First-principles data

Compound	Space group	Case	Method	Remark	Highest-frequency Γ mode without LO–TO splitting [cm-1]	measured
NiAs-type ZrTe	P63/mmc	-	LDA	without LO-TO splitting	207	-
TiCu₃Al₈	C222, #21	-	PET-OMat-S (machine-learned potential)	without LO-TO splitting	387	-
RhCuAl₂	P4/mmm, #123	under biaxial strain of +2% in the (001) plane, other dimensions fixed	PBEsol	without LO-TO splitting	347	-
CoNi2Al	R-3m	-	EAM (force field)	doubtful: it relaxed to a cell whose proportions differ from the given one's by over 8%; without LO-TO splitting	310	-
Ca₂ZrSnO₆	Pmm2, #25	-	SevenNet-l3i5 (machine-learned potential)	without LO-TO splitting	742	-
Sc3LuN	Pm-3m	on the lattice of Sc3InN	PBEsol	without LO-TO splitting	424	-
AgLi₃Se₂	Cmme, #67	-	PET-OMat-S (machine-learned potential)	without LO-TO splitting	573	-
GaAlP₂	R3m, #160	+1.2% (0001) biaxial strain	PBEsol	without LO-TO splitting	426	-
A15 Nb₃Pt	-	at 8 GPa	PET-OMat-S (machine-learned potential)	without LO-TO splitting	311	-
1T-ZrTe2	P-3m1	-	LDA	without LO-TO splitting	226	-
Ge2BiSb3Te8	Pm	-	MACE-MPA-0 (machine-learned potential)	without LO-TO splitting	145	-
ReSeTe	-	2D sheet	PET-OMAD-S (machine-learned potential)	without LO-TO splitting	234	-
Ga4PAs2Sb	Pmm2	-	PET-OMat-S (machine-learned potential)	without LO-TO splitting	332	-
KScO₂	R3̄m, #166	-	LDA	without LO-TO splitting	540	-
SnGe₈Si	Cm, #8	-	SevenNet-0 (machine-learned potential)	without LO-TO splitting	314	-
HgS	P63mc	+2.25% biaxial strain in the (0001) plane	PET-MAD-S 1.6 (machine-learned potential)	without LO-TO splitting	265	unstrained HgS (cinnabar, P3121): highest zone-centre phonon 347.6 cm⁻¹ (powder, Raman spectroscopy)